PbVSbO6 (P312) by r²SCAN → calculated Eg 0.76 eV
LaRh0.25Sc0.75O3 (Pnma), chemically disordered alloy by HSE06 → calculated Eg 3.43 eV
MoO(PO4) (P4/n) by r²SCAN+U+rVV10 → calculated Eg 2.05 eV
SnTe0.375Se0.625 (Pnma), chemically disordered alloy by HSE06 → calculated Eg 1.00 eV
TlNiO3 (Pnma) by r²SCAN → calculated Eg 0.00 eV
CdSnP1.5As0.5 (I-42d), chemically disordered alloy by HSE06 → calculated Eg 1.01 eV
GaAs0.036N0.964 (P63mc), chemically disordered alloy by HSE06 → calculated Eg 2.66 eV
HfO0.128S1.872 (P-3m1), chemically disordered alloy by HSE06 → calculated Eg 2.01 eV
CuGa3P2Se2 (P-4m2) by r²SCAN → calculated Eg 0.85 eV
PbPo0.743Se0.257 (Fm-3m), chemically disordered alloy by HSE06 → calculated Eg 0.77 eV
Hf0.9Zr0.1O2 (P21/c), chemically disordered alloy by HSE06 → calculated Eg 5.58 eV
Ba3VPO8 (R-3m), chemically disordered alloy by HSE06 → calculated Eg 5.35 eV
Bi4InS7 (Cm) by r²SCAN+rVV10 → calculated Eg 0.00 eV
Ge0.375Ni0.625O (Fm-3m), chemically disordered alloy by HSE06 (remark: The cell didn't keep the structure that is given, since its atoms moved up to 1.1 Å from their sites and it was strained by 5%, so its values are those of a distorted form) → calculated Eg 1.73 eV
GeSe0.25S0.75 (Pnma), chemically disordered alloy by HSE06 → calculated Eg 1.61 eV
Bi2Te0.333Se2.667 (R-3m), random alloy by HSE06 → calculated Eg 0.78 eV
Zn0.371Cd0.629Te (F-43m), chemically disordered alloy by HSE06 → calculated Eg 1.79 eV
Zn0.875Mg0.125TiO3 (R-3), random alloy by HSE06 → calculated Eg 4.80 eV
Sr3Ga2O6 (I4/mmm) by r²SCAN → calculated Eg 1.78 eV
clinopyroxene ZnSiO3 (C2/c) by r²SCAN → calculated Eg 4.21 eV
Zn0.1Mg0.9WO4 (P2/c), chemically disordered alloy by HSE06 → calculated Eg 4.81 eV
Gd0.25Y1.75O3 (Ia-3), chemically disordered alloy by HSE06 → calculated Eg 5.56 eV
SnSe0.1S0.9 (Pnma), chemically disordered alloy by HSE06 → calculated Eg 1.16 eV; vs experimental value: SnS0.9Se0.1 (alloy, orthorhombic, Pnma): smallest direct gap = 1.26 eV (film, UV-Vis transmission)
Ca2V2O7 (P-1) by r²SCAN → calculated Eg 3.23 eV; vs experimental value: band gap = 2.67 eV (powder, UV-visible absorption edge)
CdSi0.5Ge0.5P2 (I-42d), chemically disordered alloy by HSE06 → calculated Eg 2.01 eV
Ba2Y0.5Tm0.5RuO6 (Fm-3m), chemically disordered alloy by HSE06 (remark: 4f levels left out) → calculated Eg 2.19 eV
ilmenite-type ZnTiO3 (R-3) by r²SCAN → calculated Eg 3.48 eV; vs experimental value: band gap = 3.06 eV
CuGa0.125Al0.875Te2 (I-42d), chemically disordered alloy by HSE06 → calculated Eg 1.94 eV
Tb1.5Bi0.5S3 (Pnma), chemically disordered alloy by HSE06 (remark: 4f levels left out) → calculated Eg 1.96 eV
Sr2.25Ca0.75SiO (Pnma), random alloy by HSE06 → calculated Eg 0.64 eV
Pt3Se4 (R-3m) by r²SCAN+rVV10 → calculated Eg 0.00 eV
In0.5Lu1.5Si2O7 (C2/m), chemically disordered alloy by HSE06 → calculated Eg 5.66 eV